First-principles data

Zr₂GeSiO₈ (space group P4̄m2, No. 115) (+3% biaxial strain in the (100) plane) was studied in GGA-PBEsol, where its average volume per atom equals 25.0 Å³ per atom.
Al₂InGa₃Sb₆ (aluminum indium gallium antimonide) (space group P31m, No. 157) (-2.4% biaxial strain in the (0001) plane) was studied in GGA-PBEsol, where its average volume per atom equals 28.7 Å³ per atom.
Within PET-MAD-S 1.6 (machine-learned potential), Zn₂SSe (space group P3m1, No. 156) is found to have an average volume per atom of 21.1 Å³ per atom.
CaZrPd4P4 (space group C2/m) (+1% biaxial strain in the (100) plane) was studied in PET-OMat-S (machine-learned potential), where its average volume per atom equals 16.4 Å³ per atom.
Within r²SCAN, SnSi₇ (tin silicide) (space group I4̄2m, No. 121) is found to have a Debye temperature from elastic constants of 529.9 K.
Within AM05, ZrNi2 (space group Fd-3m) (at 3 GPa) is found to have a DOS within ~0.2 eV of E_F of 1.018 states/eV per atom.
RbMnW₂O₈ (rubidium manganese tungsten oxide) (space group C2/c, No. 15) was studied in PBE+U, where its ΔE_f equals -2.13 eV/atom.
InAlP₂ (indium aluminum phosphide) (space group P4̄m2, No. 115) (+1% uniaxial strain along [110], other dimensions held) was studied in GW (G₀W₀@PBE), where its calculated E_g^dir equals 2.202 eV. In experiments on In0.5Al0.5P (zincblende random alloy, F-43m), the smallest direct gap is 2.6 eV (film, low-temperature optical absorption).
2H-tungsten telluride (space group P6₃/mmc, No. 194) was studied in rVV10, where its mass density equals 9.126 g/cc, its avg. NN distance r_NN equals 2.768 Å, its lattice constant a equals 3.597 Å, its unit-cell parameter c equals 14.26 Å and its shortest W–X distance (X any atom) equals 2.768 Å. Experimentally, WTe2 (orthorhombic, Pmn21) has a density of 9.49 g/cm³.
the Ti-Fe compound TiFe (space group Pm3̄m, No. 221) was studied in GGA-PBEsol, where its mass density equals 6.971 g/cc, its avg. NN distance r_NN equals 2.522 Å, its lattice constant a equals 2.912 Å and its average nearest-neighbor distance at the 8-coordinate Fe site equals 2.522 Å. When it is measured, the density is 6.5 g/cm³ (CsCl type) and a = 2.976 Å.
Within PET-OMat-S (machine-learned potential), CdZnS₂ (cadmium zinc sulfide) (space group P3m1, No. 156) is found to have a lowest zone-center optical phonon frequency (negative if imaginary) of 55.57 cm^-1.
zincblende indium(III) nitride (-2.4% biaxial strain in the (001) plane, other dimensions held) was studied in GGA-PBE (remark: without LO-TO splitting), where its highest-frequency Γ mode without LO–TO splitting equals 477 cm^-1. In the lab, InN (F-43m) shows a highest zone-centre phonon of 457 cm⁻¹ (film, Raman scattering).
Within GGA-PBE, PbNiHfO₄ (lead nickel hafnium oxide) (space group I4mm, No. 107) is found to have a calculated E_g^dir of 0.234 eV.
VSeTe (space group R3m, No. 160) was studied in optB88-vdW, where its DOS within ~0.2 eV of E_F equals 0.381 states/eV per atom, its average Fermi velocity equals 1.893 10⁵ m/s, its spin polarisation in the vicinity of the Fermi level equals -41.98 % and its highest spin magnetic moment among all atomic sites equals 0.867 Bohr magnetons.
PbGeSi (space group Imma, No. 74) was studied in GGA-PBEsol, where its mass density equals 6.287 g/cc, its avg. NN distance r_NN equals 2.490 Å, its lattice constant a equals 3.905 Å, its cell length b equals 4.295 Å, its unit-cell parameter c equals 19.40 Å and its average nearest-neighbor distance at the 4-coordinate Pb site equals 2.873 Å.
TaNb₄CrN₆ (tantalum niobium chromium nitride) (space group P3m1, No. 156) (+1.6% uniaxial strain along [11-20], other dimensions held) was studied in r²SCAN, where its avg. NN distance r_NN equals 2.190 Å, its shortest Nb–neighbor distance in the first coordination shell equals 2.204 Å and its longest Nb–neighbour distance in the first coordination sphere equals 2.242 Å.
Within GGA-PBEsol, Sn₃GeO₈ (space group C2/m, No. 12) (+4.5% biaxial strain in the (010) plane, other dimensions held) (remark: doubtful: the gap is so narrow that the bands may be inverted) is found to have a reciprocal of the direction-averaged inverse hole effective mass of 1.567 m_0.
Within SCAN, Al₃GaO₆ (aluminum gallium oxide) (space group R3, No. 146) (at 12 GPa) is found to have an average volume per atom of 8.4 Å³ per atom.
Within mBJ, Ga₄Al₂P₃As₃ (space group Cm, No. 8) (+1% uniaxial strain along [010]) is found to have a calculated VBM–CBM gap of 1.78 eV.
Within PBE+D3(BJ), LiAlSn₂Sb₄ (lithium aluminum tin antimonide) (space group I4̄, No. 82) (at 3 GPa) is found to have a calculated E_g^dir of 0.558 eV.
Within PET-OMat-S (machine-learned potential), VMoGe2Si2 (space group F222) is found to have a lowest zone-center optical phonon frequency (negative if imaginary) of 125.1 cm^-1.
Mn₂PdNiSb₂ (manganese palladium nickel antimonide) (space group P6̄2m, No. 189) was studied in GGA-PBEsol, where its average volume per atom equals 16.6 Å³ per atom.
W₂TeO₉ (space group P4/mmm, No. 123) (+1% biaxial strain in the (001) plane) was studied in GGA-PBEsol, where its DOS within ~0.4 eV of E_F equals 0.235 states/eV per atom, its ΔE vs. the undeformed cell equals 4.830 meV per atom and its mean in-plane stress σ_∥ (positive = tensile) equals 5.734 GPa.
Within LDA, ReNbTe₄ (rhenium niobium telluride) (space group P3m1, No. 156) is found to have a net magnetic moment μ of 0.11 μB per atom.
CsRbOs4O12 (space group I-4m2) (-1% biaxial strain in the (001) plane) was studied in MACE-MPA-0 (machine-learned potential), where its average volume per atom equals 14.9 Å³ per atom.
Within r²SCAN, YScO₃ (yttrium scandate) (space group R3̄c, No. 167) is found to have a calculated E_g^dir of 4.405 eV.
A 2D sheet of ZrS₂ (zirconium(IV) sulfide) (+1.5% uniaxial strain along a shortest lattice vector, other dimensions held) was studied in PBE0@PBE, where its E_vac − E_CBM equals 4.44 eV.
spinel MgNi₂O₄ (spins ferromagnetic) was studied in GGA-PBEsol, where its average volume per atom equals 9.8 Å³ per atom.
Hf₂ZrTiO₈ (hafnium zirconium titanium oxide) (space group P4̄2m, No. 111) was studied in LDA, where its average volume per atom equals 10.4 Å³ per atom.
GaB2AsSb2 (space group P3m1) was studied in MACE-MPA-0 (machine-learned potential) (remark: doubtful: it relaxed to a cell whose proportions differ from the given one's by over 8%), where its ΔE_f equals 0.26 eV/atom.
Ge₃S₂Se (space group P3̄m1, No. 164) was studied in optB88-vdW, where its ΔE_f equals -0.37 eV/atom.
Within PBE+D3(BJ), In₂GaAlO₆ (indium gallium aluminum oxide) (space group P6̄m2, No. 187) (+1.2% biaxial strain in the (0001) plane) is found to have a ΔE vs. the undeformed cell of 2.938 meV per atom and a mean in-plane stress σ_∥ (positive = tensile) of 3.276 GPa.